Simulation summary

InSbSi2Se6 (No. 163) | HSE06 hybrid DFT | calculated least direct gap 1.22 eV
Ra4Ba4PtHf7O24 (No. 164) | HSE06 hybrid DFT | calculated least direct gap 4.48 eV | calculated band gap with spin-orbit coupling 4.41 eV
Ag2CdGeS4 (No. 33) | HSE06 hybrid DFT | calculated least direct gap 2.01 eV [lab value: optical gap = 2.32 eV (at an unstated temperature, by diffuse reflectance spectroscopy)]
RaLa2ZnTe5 (No. 140) | HSE06 hybrid DFT | calculated least direct gap 0.89 eV
FeAl3 (No. 136) | HSE06 hybrid DFT | calculated least direct gap 1.39 eV
K2Te (No. 136) | r2SCAN meta-GGA | calculated least direct gap 1.94 eV
beta-HfB2O5 | HSE06 hybrid DFT | calculated least direct gap 6.41 eV
Cu3Pd2PtO6 (No. 53) | HSE06 hybrid DFT | calculated least direct gap 2.96 eV